Calculated properties

r2SCAN run on UTiV2O10 (space group C2/c, no. 15) finished: average volume per atom = 12 Å^3/atom
r2SCAN run on Sr(PF6)F (space group P4/nmm, no. 129) finished: average volume per atom = 13 Å^3/atom
r2SCAN+rVV10 run on Cs2Te2 (space group Immm, no. 71) finished: average volume per atom = 54 Å^3/atom
r2SCAN run on CoNiBe2 (space group P4/mmm, no. 123) finished: average volume per atom = 9 Å^3/atom
r2SCAN run on CaNi2SiP (space group I4mm, no. 107) finished: average volume per atom = 15 Å^3/atom
r2SCAN+rVV10 run on CsSiPTe (space group P21/c, no. 14) finished: average volume per atom = 31 Å^3/atom
r2SCAN+rVV10 run on TaNbSe4S2 (space group Pm, no. 6) finished: average volume per atom = 20 Å^3/atom
r2SCAN+rVV10 run on Li2AuSb (space group F-43m, no. 216) finished: average volume per atom = 17 Å^3/atom; vs experiment: volume = 16.71 Å³/atom (diffraction)
r2SCAN+rVV10 run on stannite-type Ag2ZnSnS4 finished: average volume per atom = 23 Å^3/atom
PBEsol run on LuAgMgS3 (space group R3m, no. 160) finished: average volume per atom = 20 Å^3/atom
r2SCAN+rVV10 run on Na2S (space group P63/mmc, no. 194) finished: average volume per atom = 20 Å^3/atom; vs experiment: Na2S (Fm-3m): volume = 23.39 Å³/atom (diffraction)
r2SCAN+D4 run on Cd3SCl4 (space group P3m1, no. 156) finished: average volume per atom = 24 Å^3/atom
r2SCAN run on Li2BeBrCl3 (space group R-3, no. 148) finished: average volume per atom = 24 Å^3/atom
r2SCAN run on AgCd(NO2)3 (space group R3, no. 146) finished: average volume per atom = 20 Å^3/atom
PBE run on Li2PdGa2 (space group I41/amd, no. 141) finished: average volume per atom = 17 Å^3/atom
r2SCAN+D4 run on MoO2Cl2 (space group Cmc21) finished: average volume per atom = 21 Å^3/atom